Calculated properties

r2SCAN run on In5GaAs2Sb4 [#8], biaxially strained by -0.5% in the (010) plane finished: largest As–ligand distance in the first coordination shell = 2.696 Å, strain along the (010) plane normal = 0.396 %
BEEF-vdW run on Ti5Mo3 [#123] finished: mean density of states in a window of roughly ±0.4 eV centred on EF = 1.495 states/eV per atom
r2SCAN run on TlAgMnSnI6 [#146] finished: magnetic moment = 0.50 μ_B/atom
r2SCAN run on MgLaPd2 [R-3m] finished: mean density of states in a window of roughly ±0.2 eV centred on EF = 0.427 states/eV per atom, average band velocity magnitude at EF = 5.502 10⁵ m/s
r2SCAN run on Ir3Co [#139] (remark: doubtful) finished: mean atomic volume = 13.6 A^3/atom
TM run on Sn2Ta2O7 [#12], biaxially strained by +1% in the (001) plane finished: computed Eg (direct) = 1.992 eV
BLYP run on LiMgPtSb [#216] finished: mean density of states in a window of roughly ±0.2 eV centred on EF = 0.173 states/eV per atom, average band velocity magnitude at EF = 6.144 10⁵ m/s, G_VRH = 15.55 GPa, modulus of elasticity (Hill average) = 43.59 GPa, second-order elastic constant C11 = 82.96 GPa, second-order elastic constant C12 = 68.98 GPa
vdW-DF-cx run on SbCl5 [#14] finished: average electron effective mass = 0.99 mₑ
SevenNet-0 (machine-learned potential) run on Hf3Rh2PdAl3 [#189] (remark: doubtful: it relaxed to a cell whose proportions differ from the given one's by over 8%) finished: E_f = -0.88 eV/atom
rev-vdW-DF2 run on WMnSe4 [#12] finished: mean density of states in a window of roughly ±0.2 eV centred on EF = 0.620 states/eV per atom, spin polarization P close to the Fermi level = 1.57 %, largest atomic spin magnetic moment = 2.415 Bohr magnetons
PBEsol run on LiAg2TaSe4 [I-4] finished: mean atomic volume = 25.2 A^3/atom
r2SCAN run on Rb2AgBiBr6 [#225], under uniaxial strain of +2% in the [111] direction, other dimensions fixed finished: ⟨dNN⟩ = 3.056 Å, minimum first-shell coordination distance d_min of Ag = 2.818 Å, largest Ag–ligand distance in the first coordination shell = 2.818 Å
PBEsol run on NiLi8 [#139] finished: mean atomic volume = 16.6 A^3/atom
r²SCAN+D3(BJ) run on AsTe2 [#166], keeping the AsSe2 lattice finished: ⟨dNN⟩ = 2.764 Å, mean bond length between the Te site and its 3 nearest neighbours = 2.764 Å
EAM (force field) run on PtCu3Al6 [P3m1], +1.2% biaxial strain in the (0001) plane finished: mean atomic volume = 16.2 A^3/atom
HSE06 run on NpSi2 [#15], biaxially strained by +1.5% in the (001) plane finished: mean density of states in a window of roughly ±0.4 eV centred on EF = 0.478 states/eV per atom
r2SCAN run on Ni3Au2Zn3 [P-4m2], -1.5% uniaxial strain along [001] finished: strain averaged over the two transverse directions = 0.603 %
r²SCAN+rVV10 run on CaMgTa4O10 [Amm2] (remark: doubtful: it includes the strain energy of another functional's geometry) finished: E_f = -2.72 eV/atom
MACE-MPA-0 (machine-learned potential) run on RhIrNi2Al4 [Pmm2] finished: lowest zone-center optical phonon frequency (negative if imaginary) = 81.08 cm-1
r²SCAN+rVV10 run on PdGeSe4 [P2/m], +1% biaxial strain in the (100) plane finished: mean density of states in a window of roughly ±0.2 eV centred on EF = 0.155 states/eV per atom
HSE06 run on CaRuPb2O6 [#148], R-3 atomic arrangement with 57% mixed pairs (remark: doubtful: the run may have ended in a false, metastable or unconverged electronic or spin state) finished: mean density of states in a window of roughly ±0.4 eV centred on EF = 0.165 states/eV per atom, spin polarization P close to the Fermi level = 94.16 %
MACE-MPA-0 (machine-learned potential) run on YTiZr6Cu4 [#107] finished: lowest zone-center optical phonon frequency (negative if imaginary) = 33.85 cm-1
r²SCAN+SOC run on Ba2Pt3CuSn4 [#115], at 1.5 GPa finished: mean density of states in a window of roughly ±0.2 eV centred on EF = 0.468 states/eV per atom
HISS run on CuFeBi [P4/nmm], +1.6% uniaxial strain along [001], other dimensions held finished: mean density of states in a window of roughly ±0.2 eV centred on EF = 0.216 states/eV per atom, spin polarization P close to the Fermi level = 20.34 %, largest atomic spin magnetic moment = 3.061 Bohr magnetons
r²SCAN+D3(BJ) run on HfZr2STe5 [#8], biaxially strained by +0.5% in the (001) plane finished: largest Te–ligand distance in the first coordination shell = 2.930 Å, strain along the (001) plane normal = -0.354 %
PBEsol run on karelianite (V2O3), biaxially strained by +0.5% in the (11-20) plane (remark: doubtful) finished: mean atomic volume = 9.4 A^3/atom [experiment: unstrained V2O3 (R-3c): volume 9.88 Å³/atom (diffraction)]
r2SCAN run on ZnSnP2 [#39] finished: crystal density = 4.512 g cm⁻³, ⟨dNN⟩ = 2.400 Å, lattice parameter along the a axis = 8.001 Å, b lattice parameter = 8.010 Å, lattice constant c = 11.30 Å, mean bond length between the Sn site and its 4 nearest neighbours = 2.525 Å [experiment: ZnSnP2 (chalcopyrite, I-42d): density 4.52 g/cm³ (298 K, X-ray)]
SCAN0 run on PbCdSe2 [Pmc21] finished: computed E_gap = 2.74 eV
rev-vdW-DF2 run on Ga4Se3S [P63mc], at 4.5 GPa finished: average electron effective mass = 0.37 mₑ
MS0 run on Sb2Au2Sn [#156] finished: mean atomic volume = 24.1 A^3/atom
r2SCAN run on Y6WO12 [R-3], at 4 GPa finished: ΔV/V0 = -2.390 %
AM05 run on RbMoBr6 [#166] finished: magnetic moment = 0.12 μ_B/atom